Calculated properties

Compound & Space group & Case & Theory & Remark & Result & expt. \\
\hline
AlB2-type BaGa$_{2}$ & P6/mmm & - & DFT (r2SCAN) & - & volumetric mass density 5.309 g/cm³; mean nearest-neighbour distance 2.904 angstrom; unit-cell parameter a 4.411 angstrom; unit-cell edge length c 5.137 angstrom; ⟨d$_{NN}$⟩ (Ba site, 12-fold coordination) 3.617 angstrom & a = 4.432, c = 5.064 Å (AlB2 type) \\
monoclinic CoCuMg$_{2}$Zn$_{2}$ & C2/m & - & DFT-PBEsol & - & atomic volume 14.3 Å³ per atom & - \\
tetragonal IrRu & P4/nmm & - & MGGAC & - & electronic density of states near the Fermi level (within about 0.2 eV) 0.864 states/eV per atom; average Fermi velocity 6.630 10⁵ m/s & - \\
rhombohedral Ga$_{7}$InSb$_{8}$ & R3m & - & PET-OMat-S+D3(BJ) (machine-learned potential) & - & bulk modulus K 47 GPa & - \\
orthorhombic AgLaPbSeTe$_{2}$ & Cmcm & - & DSH+SOC & - & calculated VBM–CBM gap 1.26 eV & - \\
monoclinic Cd$_{2}$Pb$_{4}$SSe$_{5}$ & C2/m & - & DFT (r2SCAN) & - & orientationally averaged effective hole mass (harmonic average) 0.237 m_e; Γ-point frequency of the computational cell's topmost phonon branch 196.5 cm⁻¹ & - \\
La2AlTe & P4/mmm & - & DFT (r2SCAN) & - & atomic volume 33.8 Å³ per atom & - \\
Ga3PAs2 & Imm2 & on the lattice of In3PAs2 & hybrid DFT (HSE06) & - & calculated VBM–CBM gap 0.00 eV & - \\
stibnite (S$_{3}$Sb$_{2}$) & - & - & SCAN+rVV10 & - & E$_{f}$ -0.33 eV per atom & formation enthalpy -157.7 kJ/mol (298 K) \\
orthorhombic Ca$_{6}$In$_{3}$NiPd$_{2}$ & Cmmm & - & DFT-PBEsol & - & atomic volume 23.7 Å³ per atom & - \\
In2B2P3As & P-4m2 & - & PET-OMAD-S (machine-learned potential) & - & E$_{f}$ 0.05 eV per atom & - \\
rhombohedral MgPb$_{3}$Se$_{2}$Te$_{2}$ & R3m & - & RS-DDH & - & calculated lowest direct bandgap 1.016 eV & - \\
α-Ti & P63/mmc & -1% uniaxial strain along [0001] & GFN1-xTB (tight binding) & - & atomic volume 18.2 Å³ per atom & unstrained Ti (P63/mmc): volume 17.66 Å³/atom (diffraction) \\
cubic GaGe$_{3}$Ni$_{4}$ & Im$\bar{3}$m & - & PET-OMat-S (machine-learned potential) & - & longitudinal sound speed in the polycrystalline material 4.152 km/s; transverse sound velocity v$_{t}$ of the polycrystalline aggregate 1.169 km/s; θ$_{D}$ from elastic constants 169.5 K & - \\
MgPb2SnSe4 & C2/m & at 3 GPa & DFT (r2SCAN) & - & calculated VBM–CBM gap 0.41 eV & - \\
Cs2SnHgBr6 & R-3 & - & hybrid DFT (HSE06) & - & calculated VBM–CBM gap 0.68 eV & - \\
rhombohedral S$_{2}$SeZn$_{3}$ & R3m & (0001) biaxial strain, ε = +3% & optPBE-vdW & - & atomic volume 22.5 Å³ per atom & - \\
CsInS2 & R-3m & - & MACE-MPA-0 (machine-learned potential) & - & lowest zone-centre optic mode frequency (negative when imaginary) 54.44 cm⁻¹ & - \\
hexagonal Al$_{3}$RuTa$_{2}$ & P6$_{3}$/mmc & - & DFT-PBEsol & - & bulk modulus K 191 GPa & - \\
BaGaBO3F2 & P63/m & - & HSE03 & - & calculated VBM–CBM gap 6.93 eV & - \\
FeB-type TiSi & Pnma & -0.5% biaxial strain in the (001) plane & DFT-PBEsol & - & electron-phonon resistivity at 300 K 19.2 uOhm cm & unstrained TiSi (orthorhombic, Pnma): resistivity 63 μΩ cm \\
HfTi3Ge2 & I4mm & - & DFT (LDA) & - & electronic density of states near the Fermi level (within about 0.2 eV) 0.862 states/eV per atom & - \\
tetragonal MgSe & P4$_{2}$/mnm & +1.6% biaxial (100) strain at constant perpendicular cell length & DFT (r2SCAN) & - & lowest zone-centre optic mode frequency (negative when imaginary) 34.07 cm⁻¹; ε$_{∞}$ (isotropic average) 4.069; n$_{∞}$ (orientational average) 2.017 & unstrained MgSe (phase not stated): refractive index 2.42 (at 589 nm); unstrained MgSe (rock-salt, Fm-3m): electronic permittivity 5.95 \\
tetragonal AuGa$_{2}$Zr & P4/mmm & P = 1.5 GPa & SG4 & - & electronic density of states near the Fermi level (within about 0.2 eV) 0.359 states/eV per atom; average Fermi velocity 6.507 10⁵ m/s & - \\
rhombohedral S$_{2}$Se$_{3}$Te$_{2}$Zn$_{7}$ & R3m & - & PET-MAD-S 1.6+D3(BJ) (machine-learned potential) & without LO-TO splitting & highest phonon wavenumber at q = 0 (without LO–TO splitting) 328 cm⁻¹ & - \\
orthorhombic AlInP$_{2}$ & Pmn2$_{1}$ & - & GW (G₀W₀@PBEsol) & - & calculated lowest direct bandgap 2.203 eV & In0.5Al0.5P (zincblende random alloy, F-43m): smallest direct gap 2.6 eV (film, low-temperature optical absorption) \\
orthorhombic Au$_{3}$W & Pmmm & - & hybrid DFT (HSE06) & - & atomic volume 16.9 Å³ per atom & - \\
monoclinic F$_{5}$W & C2/c & - & rVV10 & - & atomic volume 13.9 Å³ per atom & - \\
tetragonal Ag$_{2}$As$_{2}$Ca & I4/mmm & - & DFT (r2SCAN) & - & electronic density of states near the Fermi level (within about 0.2 eV) 0.370 states/eV per atom; ħω_p (directional average) 3.772 eV; basal-plane Drude plasma energy ħω_p 3.418 eV; Drude ħω_p (c-axis component) 4.395 eV; product of resistivity and electron mean free path, averaged over directions 20.15 10⁻¹⁶ Ω m²; resistivity–mean free path product in the basal plane 25.36 10⁻¹⁶ Ω m² & - \\
MgSrZn2O4 & I-42m & - & DFT (r2SCAN) & - & CBM effective mass 0.28 m_e & - \\
orthorhombic AlMo$_{2}$Rh & Pmm2 & - & DFT (r2SCAN) & - & electronic density of states near the Fermi level (within about 0.2 eV) 0.571 states/eV per atom; average Fermi velocity 3.853 10⁵ m/s; ħω_p (directional average) 4.639 eV; product of resistivity and electron mean free path, averaged over directions 11.60 10⁻¹⁶ Ω m² & - \\
triclinic BaC$_{4}$Sr & P$\bar{1}$ & - & DFT (LDA) & - & atomic volume 20.0 Å³ per atom & - \\